Simulation summary

## Te (Pm-3m)
vdW-DF3-opt2 results
average volume per atom: 32 Å^3/atom
expt.: Te (P3221): volume = 33.77 Å³/atom (diffraction)

## BaSe2Te (P-421m)
r2SCAN meta-GGA results
calculated band-gap energy: 1.3 eV

## titanium indium nitride (Ti3InN) (Pm-3m)
rSCAN results
remark: doubtful: it includes the strain energy of another functional's geometry
formation energy from the elements: -1.0 eV atom⁻¹

## WMoCo intermetallic (Imm2)
DFT-LDA results
density of electronic states g(E) within roughly 0.2 eV on either side of the Fermi level: 1.240 states/eV per atom
average band velocity magnitude at EF: 2.540 10⁵ m/s

## Ga4NP3 (P3m1), +1% uniaxial strain along [1-100]
r2SCAN meta-GGA results
reflectance at 589 nm: 27.64 %
refractive index at 589 nm: 3.206
absorption index k at 589 nm: 0.181
refractive index at 193 nm: 1.885
absorption index k at 193 nm: 2.779

## MgHF (Cmmm)
r2SCAN meta-GGA results
average volume per atom: 10 Å^3/atom

## ordered Pd5AuSe0.5S0.5 (I4/mmm)
M06-SX results
density of electronic states g(E) within roughly 0.4 eV on either side of the Fermi level: 0.337 states/eV per atom

## cadmium lead telluride (CdPb7Te8) (R3m)
r2SCAN meta-GGA results
average volume per atom: 45 Å^3/atom